When CoSb2-type iridium dinitride (uniaxial strain ε = +0.75% along [100]) is calculated with GAM, the V/N is 9 A^3/atom.
When CuAu-ordered GaAlN2 in P-4m2 (at 12 GPa) is calculated with DFT (LDA), the V/N is 10 A^3/atom.
When AlB<sub>3</sub>As<sub>4</sub> in R3m is calculated with DFT (r2SCAN), the V/N is 16 A^3/atom.
We ran WC on Mo<sub>3</sub>Ag in P2/m and found that its V/N is 16 A^3/atom.
When LiCd<sub>2</sub>AlO<sub>4</sub> in I-42m is calculated with DFT (r2SCAN), the V/N is 13 A^3/atom.
When CH<sub>5</sub>NO<sub>2</sub> in Pc (under 4 GPa) is calculated with HSE06+D3(BJ), the V/N is 7 A^3/atom.
When Ta<sub>2</sub>TiWC<sub>3</sub> in R3m is calculated with PET-OMat-S (machine-learned potential), the V/N is 12 A^3/atom.
We ran DFT (PBEsol) on Sc<sub>5</sub>InN<sub>6</sub> in P2/m and found that its V/N is 11 A^3/atom.
Measurements on NiB (Cmcm) find a volume of 8.02 Å³/atom (diffraction). When nickel monoboride (NiB) in P6<sub>3</sub>/mmc is calculated with DFT (r2SCAN), the V/N is 8 A^3/atom.
We ran DFT (r2SCAN) on LaOs<sub>2</sub>Si<sub>2</sub> in I4/mmm and found that its V/N is 18 A^3/atom.
As measured, TiAlCu2 (Fm-3m) has a volume of 13.66 Å³/atom (diffraction). When TiAlCu<sub>2</sub> in P4/nmm is calculated with MACE-MPA-0 (machine-learned potential), the V/N is 14 A^3/atom.
We ran DFT (r2SCAN) on PtZn2Ge in P63/mmc and found that its V/N is 16 A^3/atom.
We ran DFT (r2SCAN) on Ti<sub>4</sub>AgAl<sub>5</sub> in P4/mmm and found that its V/N is 16 A^3/atom.
We ran DFT (r2SCAN) on CsZnP in P6<sub>3</sub>/mmc and found that its V/N is 28 A^3/atom.
When Ca<sub>2</sub>SeS in R-3m is calculated with DFT (LDA), the V/N is 23 A^3/atom.
When Ba<sub>3</sub>HfTi<sub>2</sub>O<sub>9</sub> in P-3m1 is calculated with DFT (PBEsol), the V/N is 13 A^3/atom.
When CaPb<sub>3</sub>F<sub>8</sub> in Pm-3m is calculated with optPBE-vdW, the V/N is 17 A^3/atom.
We ran PET-MAD-S 1.6 (machine-learned potential) on Re3Si4 in I4/mmm (at 8 GPa) and found that its V/N is 13 A^3/atom.
We ran DFT (PBEsol) on Li₂Cs₂OIBr in I4mm and found that its V/N is 28 A^3/atom.
Experimentally, unstrained NaO3 (Imm2) has a volume of 13.33 Å³/atom (diffraction). When sodium ozonide (NaO<sub>3</sub>) in P2<sub>1</sub> (uniaxial strain ε = +1% along [001]) is calculated with PET-OMat-S (machine-learned potential), the V/N is 14 A^3/atom.
Experimentally, BaF2 (Fm-3m) has a volume of 19.86 Å³/atom (diffraction). When frankdicksonite (barium difluoride) (C2/m before relaxation) is calculated with BLYP, the V/N is 21 A^3/atom.
When CsCl-type PdAl is calculated with DFT (LDA), the V/N is 14 A^3/atom.
We ran PET-MAD-S 1.6 (machine-learned potential) on La2AgAl7 in P-4m2 and found that its V/N is 21 A^3/atom.
We ran DFT (r2SCAN) on Ba2NI in R-3m and found that its V/N is 32 A^3/atom.
When InGa5Bi6 in P3m1 (at 2 GPa) is calculated with r2SCAN+rVV10, the V/N is 31 A^3/atom.
As measured, Mg2SiO4 (Pnma) has a volume of 10.37 Å³/atom (diffraction). We ran DFT (PBEsol) on dimagnesium silicate (Mg<sub>2</sub>SiO<sub>4</sub>) in I-42d and found that its V/N is 11 A^3/atom.
When MgZn<sub>2</sub>O<sub>3</sub> in I4/mmm ((001) in-plane biaxial strain of +0.8%) is calculated with rigid-ion Morse (force field), the V/N is 9 A^3/atom.
We ran GFN1-xTB (tight binding) on GaAl<sub>4</sub>P<sub>5</sub> in I-4 ((001) in-plane biaxial strain of +1.6%) and found that its V/N is 22 A^3/atom.
We ran SG4 on CsAgSe in P4/nmm and found that its V/N is 29 A^3/atom.
When L12-ordered Ni<sub>3</sub>Co is calculated with HISS, the V/N is 11 A^3/atom.
When Mg2CdAu3Zn2 in Immm is calculated with r2SCAN+rVV10, the V/N is 17 A^3/atom.
We ran DFT (r2SCAN) on BaLaNO in Cm and found that its V/N is 20 A^3/atom.